{"formula": "CrB-type vanadium monoboride", "case": "uniaxial strain ∥ [100]: -2.25%", "measured": "VB (Cmcm): a = 3.1, b = 8.17, c = 2.98 Å (diffraction, on the paper's own axes); unstrained VB (Cmcm): density = 5.6 g/cm³", "xc": "r2SCAN meta-GGA", "lattice constant a [Å]": 2.965, "lattice constant b [Å]": 8.042, "lattice constant c [Å]": 2.975, "density [g/cm³]": 5.783, "mean distance to the nearest neighbour [Å]": 2.002, "shortest distance from B to its first shell of neighbours [Å]": 1.793}
{"formula": "Sr2CoGe", "sg": "R3m", "case": "on the lattice of Sr2IrGe", "xc": "MACE-MPA-0 (machine-learned potential)", "elastic constant C44 [GPa]": 6.21, "Poisson's ratio (Hill average)": 0.238}
{"formula": "LaBi2O4Cl", "sg": "P4/mmm", "xc": "r2SCAN+rVV10", "hole mass (harmonic mean over directions) [m_e]": 1.007, "median energy of the optical transitions [eV]": 6.707}
{"formula": "B1 gallium(III) antimonide", "xc": "r2SCAN meta-GGA", "volume [Å³ per atom]": 23.6}